Calculated properties

With GGA-PBEsol, we obtain for dhcp palladium a density of states within about 0.2 eV of the Fermi level of 2.160 states/eV per atom and a mean Fermi velocity of 2.383 10⁵ m/s.
Calculations on Cs2Se (space group P63/mmc) with GGA-PBE (remark: doubtful) yield a hole mass (harmonic mean over directions) of 0.978 m_e.
Calculations on Ge3Si3N8 (space group P-6) (-1% uniaxial strain along [0001]) with GGA-PBEsol yield a lowest optical phonon at the zone centre (negative if imaginary) of 136.2 cm⁻¹ and a mean electronic relative permittivity of 4.710.
Calculations on Gd2CoMnO6 (space group P21/c) with PBE+U yield a lattice constant a of 5.358 Å, a lattice constant b of 5.646 Å, a lattice constant c of 9.322 Å and a β of the conventional cell of 124.9 °. In the lab, it shows a = 5.316 Å (on the paper's own axes).
Calculations on CsCl-type caesium iodide (space group Pm-3m) (pressurized to 8 GPa) with GGA-PBEsol (remark: doubtful) yield a hole mass (harmonic mean over directions) of 0.574 m_e.
Calculations on body-centered tetragonal zinc monoxide with GGA-PBEsol yield a formation energy of -1.46 eV per atom. Measurements on ZnO (P63mc) find a formation enthalpy of -83.17 kcal/mol (powder, 298 K, inactive, BET 0.5 m2/g).
Calculations on vacancy-ordered double perovskite cesium hexachlorostannate(IV) (space group Fm-3m) with rVV10 yield a mean electron effective mass of 0.48 electron masses.
Calculations on Mn3Fe3Ga2 (space group Amm2) with GGA-PBEsol yield a computed band gap of 0.00 eV.
Calculations on a two-dimensional crystal of MoReSe4 (under an in-plane biaxial strain of -0.5%) with GGA-PBEsol yield a work function of 4.32 eV.
With GGA-PBEsol, we obtain for YScN2 (space group P4/mmm) (-1.5% uniaxial strain parallel to [100]) (remark: without LO-TO splitting) a highest zone-center phonon frequency of 524 cm⁻¹.
With GGA-PBEsol, we obtain for MoPt2Si3 (space group Pmc21) (biaxially strained by +2% in the (001) plane) a density of states within about 0.4 eV of the Fermi level of 0.215 states/eV per atom, an energy relative to the unstrained cell of 14.91 meV/atom and a mean in-plane stress, positive in tension of 7.917 GPa.
With GGA-PBEsol, we obtain for wüstite (iron monoxide) (initially in the B1 phase) a net magnetic moment of 2.00 μB per atom.
Calculations on PtCoCu2 (space group R3m) with EAM (force field) yield a shear modulus (Hill average) of 45.10 GPa, a Young's modulus (Hill average) of 122.5 GPa, an elastic constant C11 of 226.4 GPa, an elastic constant C12 of 117.8 GPa, an elastic constant C13 of 92.54 GPa and an elastic constant C33 of 239.8 GPa.
With optB88-vdW, we obtain for Ba2TiSnO6 (space group Pmm2) (remark: doubtful: it includes the strain energy of another functional's geometry) a formation energy of -2.97 eV per atom.
Calculations on Zn2SSe (space group P-4m2) (+2.4% uniaxial strain along [001]) with LDA yield an energy relative to the unstrained cell of 2.213 meV/atom and a uniaxial stress, positive in tension of 1.473 GPa.
With MACE-MPA-0 (machine-learned potential), we obtain for rhombohedral elemental antimony (space group R-3m) ((0001)-plane biaxial strain: +2%, cell clamped out of plane) (remark: without LO-TO splitting) a highest zone-center phonon frequency of 161 cm⁻¹. As measured, unstrained Sb (R-3m) has a highest zone-centre phonon of 155.8 cm⁻¹ (single crystal, 7 K, femtosecond pump-probe reflectivity).